First-principles data

With DFT-r2SCAN, we obtain for TiVRh (P2/c) a unit-cell edge length a of 6.052 angstrom, a cell parameter along the b axis of 6.198 angstrom, a length of lattice vector c of 9.677 angstrom, a volumetric mass density of 7.777 g cm⁻³, a mean NN distance of 2.540 angstrom and a conventional-cell β of 108.3 deg. With DFT-r2SCAN, we obtain for LaNiCuSi2 (P4/nmm, #129) (biaxially strained by +1.5% in the (001) plane) a unit-cell edge length a of 4.176 angstrom, a length of lattice vector c of 9.613 angstrom, a volumetric mass density of 6.285 g cm⁻³, a mean NN distance of 2.547 angstrom, a shortest Cu–neighbor distance in the first coordination shell of 2.467 angstrom and a longest Cu bond length in the first coordination shell of 2.467 angstrom. Measurements on C4H10Cl2N10Zn (C2/c) find a = 13.358, b = 9.694, c = 10.999 Å (single crystal, 120 K, single-crystal X-ray diffraction, on the paper's own axes). Calculations on C4H10Cl2N10Zn (C2/c, #15) (biaxially strained by +1.2% in the (001) plane) with HSE06+D3 yield a unit-cell edge length a of 13.58 angstrom, a cell parameter along the b axis of 9.845 angstrom, a length of lattice vector c of 10.91 angstrom, a volumetric mass density of 1.834 g cm⁻³, a mean NN distance of 1.248 angstrom and a shortest Cl–neighbor distance in the first coordination shell of 2.276 angstrom. With DFT-PBEsol, we obtain for CuCrTe2 (R-3m, #166) (8 GPa) a unit-cell edge length a of 3.475 angstrom, a length of lattice vector c of 23.88 angstrom, a volumetric mass density of 7.396 g cm⁻³, a mean NN distance of 2.429 angstrom, a shortest Cu–neighbor distance in the first coordination shell of 2.385 angstrom and a longest Cu bond length in the first coordination shell of 2.385 angstrom. Calculations on KRbSe2O8F2 (P1, #1) with DFT-r2SCAN yield a unit-cell edge length a of 5.520 angstrom, a cell parameter along the b axis of 5.878 angstrom, a length of lattice vector c of 7.619 angstrom, a volumetric mass density of 3.253 g cm⁻³, a mean NN distance of 1.746 angstrom and a shortest Rb–neighbor distance in the first coordination shell of 2.855 angstrom. Calculations on Ga2GeTe (Fdd2, #43) (I-4-ordered) with DFT-r2SCAN yield a unit-cell edge length a of 8.433 angstrom, a cell parameter along the b axis of 8.436 angstrom, a length of lattice vector c of 11.93 angstrom, a volumetric mass density of 5.315 g cm⁻³ and a mean NN distance of 2.515 angstrom. With DFT-r2SCAN, we obtain for Cu4Zn2SiGeS4Te4 (Amm2, #38) a unit-cell edge length a of 7.889 angstrom, a cell parameter along the b axis of 8.075 angstrom, a length of lattice vector c of 11.23 angstrom, a volumetric mass density of 5.221 g cm⁻³ and a mean NN distance of 2.354 angstrom. With DFT-r2SCAN, we obtain for TaW3Cu2 (Cmmm, #65) a unit-cell edge length a of 3.255 angstrom, a cell parameter along the b axis of 4.274 angstrom, a length of lattice vector c of 12.87 angstrom, a volumetric mass density of 15.94 g cm⁻³, a mean NN distance of 2.645 angstrom and a shortest Cu–neighbor distance in the first coordination shell of 2.625 angstrom. Calculations on CdHg3S4 (P-43m, #215) with DFT-r2SCAN yield a unit-cell edge length a of 5.924 angstrom, a volumetric mass density of 6.730 g cm⁻³, a mean NN distance of 2.557 angstrom, a shortest Hg–neighbor distance in the first coordination shell of 2.570 angstrom and a longest Hg bond length in the first coordination shell of 2.570 angstrom. With DFT-PBEsol, we obtain for Pt3Ni (P4/mmm, #123) (+0.8% uniaxial strain parallel to [001]) a unit-cell edge length a of 2.720 angstrom, a length of lattice vector c of 7.562 angstrom, a volumetric mass density of 19.11 g cm⁻³, a mean NN distance of 2.625 angstrom, a shortest Pt–neighbor distance in the first coordination shell of 2.593 angstrom and a longest Pt bond length in the first coordination shell of 2.806 angstrom. Measurements on TmAuGe (P63mc) find a = 4.391, c = 7.166 Å (X-ray diffraction). With DFT-PBEsol, we obtain for TmAuGe (P63mc, #186) a unit-cell edge length a of 4.414 angstrom, a length of lattice vector c of 7.180 angstrom, a volumetric mass density of 12.02 g cm⁻³ and a mean NN distance of 2.722 angstrom. Calculations on C9H7N3 (P-1, #2) with r²SCAN+D3(BJ) yield a unit-cell edge length a of 3.806 angstrom, a cell parameter along the b axis of 8.661 angstrom, a length of lattice vector c of 12.01 angstrom, a volumetric mass density of 1.344 g cm⁻³ and a mean NN distance of 1.144 angstrom.